alpha-Ca by B3LYP => polycrystalline shear modulus G 9.64 GPa, isotropic modulus of elasticity E 24.1 GPa, isotropic Poisson's ratio 0.252, elastic stiffness coefficient c11 22.3 GPa, elastic stiffness coefficient c12 13.2 GPa, elastic stiffness coefficient c13 13.2 GPa [experiment: shear modulus 7.9 GPa, Young's modulus 19.6 GPa (fcc, 300 K, annealed), Poisson's ratio 0.305, C11 27.8 GPa (inelastic neutron scattering), C12 16 GPa (single crystal)]
stibnite Sb₂S₃ (Pnma) by r2SCAN+D3 => polycrystalline shear modulus G 16.9 GPa, isotropic modulus of elasticity E 42.2 GPa, isotropic Poisson's ratio 0.250, elastic stiffness coefficient c11 33.0 GPa, elastic stiffness coefficient c12 16.1 GPa, elastic stiffness coefficient c13 12.3 GPa
beta-AgI (P63mc) by SCAN => polycrystalline shear modulus G 4.50 GPa, isotropic modulus of elasticity E 12.8 GPa, isotropic Poisson's ratio 0.427, elastic stiffness coefficient c11 35.3 GPa, elastic stiffness coefficient c12 26.6 GPa, elastic stiffness coefficient c13 25.5 GPa [experiment: shear modulus 4.4 GPa (β), Young's modulus 12 GPa (β), Poisson's ratio 0.413 (wurtzite, 298 K, Hill average of measured single-crystal constants, ultrasonic pulse), C11 29.3 GPa (295 K), C12 21.3 GPa (295 K), C13 19.6 GPa (wurtzite, 298 K)]
C15 ZrCr₂ by BEEF-vdW => polycrystalline shear modulus G 55.1 GPa, isotropic modulus of elasticity E 150 GPa, isotropic Poisson's ratio 0.360, elastic stiffness coefficient c11 247 GPa, elastic stiffness coefficient c12 146 GPa, elastic stiffness coefficient c13 146 GPa